Computed values

We ran HSE06 hybrid DFT on La2NiGaSi2 in Imm2, #44 and found that its calculated band gap is 0.00 eV.
When a sheet of HfS2 in R-3m (3 layers) is calculated with HSEsol, the calculated band gap is 1.84 eV. As measured, HfS2 (P-3m1) has a band gap of 1.96 eV (n-type).
We ran r²SCAN50 on Cd2Sn2P3Sb in C2, #5 and found that its calculated band gap is 2.72 eV.
We ran HISS on the (11-20) surface of CsIF6 in R-3 (16.2 Å film) and found that its calculated band gap is 6.20 eV.
When a (010)-oriented GaAl2PSb2 surface in Cm, #8 (d_slab = 10.5 Å) is calculated with DFT-LDA, the calculated band gap is 0.72 eV.
We ran DFT (PBEsol) on Rb4Cd2PbSn in Amm2, #38 (remark: doubtful: the gap is so narrow that the bands may be crossed or inverted) and found that its calculated band gap is 0.13 eV.
When MoPt3 in P63/mmc, #194 is calculated with HSE06 hybrid DFT, the calculated band gap is 0.00 eV.
We ran r²SCAN+rVV10 on the (100) surface of Ge2Si2C in Imm2 (5.4 Å film) and found that its calculated band gap is 0.00 eV.
We ran HISS on Y4CuIn in P21/m, #11 and found that its calculated band gap is 0.00 eV.
We ran HSE06 hybrid DFT on a (11-20)-oriented In3Al2N4As surface in R3m, #160 (d_slab = 7.0 Å) and found that its calculated band gap is 0.91 eV.
We ran HSE03 on Ba2CdB2O6 in C2/m, #12 and found that its calculated band gap is 4.72 eV.
When Sr2IrBiO6 in P-1 is calculated with HSE06 hybrid DFT (remark: not the ground state; doubtful), the calculated band gap is 0.87 eV.
We ran r²SCAN+SOC on Hf4SbAsP2 in P-6m2, #187 and found that its calculated band gap is 0.00 eV.
When a (101)-oriented Pd5Cu4 surface in I4/mmm, #139 (d_slab = 6.7 Å) is calculated with HSE03, the calculated band gap is 0.00 eV.
We ran HSE06 hybrid DFT on a (110) film of MoIr (about 10 Å thick ({100} on the underlying cubic axes), with Cu for the outermost Ir) and found that its calculated band gap is 0.00 eV.
We ran HSE06 hybrid DFT on a (10-10)-oriented PtPd2Au surface in R-3m, #166 (d_slab = 8.0 Å) and found that its calculated band gap is 0.00 eV.
When a two-dimensional (2D) nanosheet of HfZrS2Te2 in Cm, #8 (1-layer slab) is calculated with HISS, the calculated band gap is 0.70 eV.
When Sc2NbB6 in P6/mmm, #191 is calculated with WC, the calculated band gap is 0.00 eV.
We ran HSE06+D3 on In2S3 in Cm, #8 and found that its calculated band gap is 2.08 eV. In experiments on In2S3 (I41/amd), the band gap is 2.12 eV (powder, optical characterisation).
When a (001)-oriented IrPdSi2 surface in P21/m, #11 (d_slab = 12.1 Å) is calculated with HISS, the calculated band gap is 0.00 eV.
When a (100)-oriented LaPdAuGe2 surface in P4/nmm, #129 (d_slab = 6.6 Å) is calculated with HSE12, the calculated band gap is 0.00 eV.
We ran DD-RSH-CAM on SnPt3S8 in P-3m1, #164 and found that its calculated band gap is 1.41 eV.
When rocksalt NbC is calculated with HSE06 hybrid DFT, the calculated band gap is 0.00 eV. When it is measured, the band gap is 0 eV (NaCl type, a metal, no gap).
When a (100)-oriented Ni6SnSe2 surface in I4mm, #107 (d_slab = 5.5 Å) is calculated with HSE06 hybrid DFT, the calculated band gap is 0.00 eV.
We ran HSE06 hybrid DFT on cementite-type Cr3C and found that its calculated band gap is 0.00 eV.
When a (001)-oriented La2Pd2Au3 surface in C2/m, #12 (d_slab = 13.4 Å) is calculated with DFT (PBEsol), the calculated band gap is 0.00 eV.
We ran r2SCAN meta-GGA on a (100)-oriented Ag2GaBS4 surface in I-4, #82 (d_slab = 8.2 Å) and found that its calculated band gap is 2.02 eV.
When a (11-20)-oriented MgHf2C surface in R3m, #160 (d_slab = 6.5 Å) is calculated with HISS, the calculated band gap is 0.00 eV.
We ran r²SCAN+SOC on the (10-10) surface of SrAu2In in P63/mmc (4.1 Å film) and found that its calculated band gap is 0.00 eV.
We ran HSE06 hybrid DFT on Cd8Zn2SeS7Te2 in C2, #5 and found that its calculated band gap is 1.31 eV.
We ran M06-SX on ordered Al0.5In0.5N in Cmmm, #65 and found that its calculated band gap is 2.86 eV. In experiments on Al0.5In0.5N (alloy, wurtzite, P63mc), the optical gap is 2.56 eV (film, sputtered on sapphire, degenerate n-type 10^20-10^21 cm-3, Burstein-Moss shifted).
When the (110) surface of InGa2AlO6 in C2/c (13.0 Å film) is calculated with r2SCAN meta-GGA, the calculated band gap is 2.61 eV.